DFT results

* YZr3 in #123: DFT (PBEsol) (remark: without LO-TO splitting) top optical phonon 179 cm-1
* Ir3Zn in #123: DFT (PBEsol) (remark: without LO-TO splitting) top optical phonon 215 cm-1
* delafossite CuGaO2 in R-3m, -0.8% uniaxial strain along [0001]: DFT (PBEsol) (remark: without LO-TO splitting) top optical phonon 717 cm-1; vs expt.: unstrained CuGaO2 (rhombohedral delafossite, R-3m): highest zone-centre phonon 729 cm⁻¹ (Raman spectroscopy)
* Ta2NbRu in #123, -0.75% biaxial strain in the (100) plane: DFT (PBEsol) (remark: without LO-TO splitting) top optical phonon 259 cm-1
* In2GaAsBi2 in #119: r2SCAN meta-GGA (remark: without LO-TO splitting) top optical phonon 196 cm-1
* BNbO4 in #216, +2% biaxial strain in the (001) plane, other dimensions held: r²SCAN+D3(BJ) (remark: without LO-TO splitting) top optical phonon 1075 cm-1
* Zr6AgP2 in #189: PET-OMat-S (machine-learned potential) (remark: without LO-TO splitting) top optical phonon 279 cm-1
* MgSn2 in #166: DFT (PBEsol) (remark: without LO-TO splitting) top optical phonon 221 cm-1
* Pt2AgAu in P2/m: HSE06 hybrid DFT (remark: without LO-TO splitting) top optical phonon 198 cm-1
* monoclinic Cu2GeS3 in Cc, +1.5% biaxial strain in the (010) plane: r2SCAN meta-GGA (remark: without LO-TO splitting) top optical phonon 389 cm-1
* TaNbP2 in #25, +1.5% biaxial strain in the (010) plane: DFT (PBEsol) (remark: without LO-TO splitting) top optical phonon 393 cm-1
* Cu2HgSiSeTe3 in Cm, -1.2% uniaxial strain along [100]: PET-OMAD-S (machine-learned potential) (remark: without LO-TO splitting) top optical phonon 366 cm-1